According to r2SCAN-L, nickel thiophosphate (NiPS₃) (C2/m) has a V/N of 20.3 Å³/atom.
At the MS2 level, AlTi₄N₃ (P6₃/mmc) shows a V/N of 11.2 Å³/atom. Measurements on it find a volume of 11.33 Å³/atom (diffraction).
According to optB86b-vdW, Pd2HfIn (Fm-3m) has a V/N of 17.5 Å³/atom.
According to r2SCAN+D4, FeGe(OH)₆ (P1) has a V/N of 7.5 Å³/atom.
According to DFT-PBE, In6S7 (P21/m) has a V/N of 24.1 Å³/atom. In experiments on it, the volume is 22.86 Å³/atom (diffraction).
At the optB86b-vdW level, caesium arsenide (Cs₃As) (P6₃cm) shows a V/N of 45.5 Å³/atom. Measurements on it find a volume of 46.77 Å³/atom (293 K, diffraction).
According to rev-vdW-DF2, ScPd (Pm-3m) has a V/N of 17.8 Å³/atom. When it is measured, the volume is 17.69 Å³/atom (diffraction).
According to PBE+D3, MgCr2O4 (Cmcm) has a V/N of 9.3 Å³/atom. When MgCr2O4 (Fd-3m) is measured, the volume is 10.32 Å³/atom (293 K, diffraction).
At the RPBE level, GdAl2 (Fd-3m) shows a V/N of 21.2 Å³/atom.
At the optB86b-vdW level, ErSi2 (P6/mmm) shows a V/N of 18.5 Å³/atom.
According to PET-OMat (a learned potential that was trained on PBE), at its own relaxed structure and not DFT's, antifluorite lithium telluride has a V/N of 23.0 Å³/atom. In the lab, it shows a volume of 22.93 Å³/atom (diffraction).
According to optB88-vdW, BaPd(IO₃)₄ (P1) has a V/N of 16.4 Å³/atom. In experiments on BaPd(IO3)4 (P1), the volume is 16.60 Å³/atom (293 K, diffraction).
According to r2SCAN+rVV10, hcp cobalt (P6₃/mmc) has a V/N of 10.5 Å³/atom. Measurements on it find a volume of 11.07 Å³/atom (diffraction).
According to DFT (LDA), Zr2InC MAX phase (P63/mmc) has a V/N of 17.5 Å³/atom.
According to r2SCAN0, Mn2Mo3O8 (P63mc) has a V/N of 11.3 Å³/atom. Experiment gives it a volume of 11.50 Å³/atom (diffraction).
At the MS2 level, tetragonal strontium dicarbide shows a V/N of 18.9 Å³/atom. Experiment gives it a volume of 19.09 Å³/atom (diffraction).
According to BLYP, L12 TmIn₃ has a V/N of 26.6 Å³/atom. In experiments on it, the volume is 23.72 Å³/atom (diffraction).
At the r2SCAN0 level, hexagonal tantalum disilicide shows a V/N of 14.2 Å³/atom. As measured, it has a volume of 14.47 Å³/atom (diffraction).
According to PET-OMat (a learned potential that was trained on PBE), at its own relaxed structure and not DFT's, rock-salt yttrium mononitride (Fm3̄m) has a V/N of 14.7 Å³/atom. Measurements on it find a volume of 14.65 Å³/atom (diffraction).
At the r2SCAN+rVV10 level, Ba₄Ru₃O₁₀ (Cmce) shows a V/N of 14.6 Å³/atom.
According to vdW-DF3-opt2, RuIn₃ (P4₂/mnm) has a V/N of 22.5 Å³/atom.
At the revPBE+D3 level, Li2GeO3 (Cmc21) shows a V/N of 10.5 Å³/atom. When it is measured, the volume is 10.66 Å³/atom (diffraction).
At the DFT-PBEsol level, lithium tungsten oxide (Li₂WO₄) (R3̄) shows a V/N of 13.6 Å³/atom. In the lab, it shows a volume of 13.61 Å³/atom (diffraction).
At the LAK level, barium hydride (BaH₂) (Pnma) shows a V/N of 19.1 Å³/atom. As measured, it has a volume of 18.54 Å³/atom (diffraction).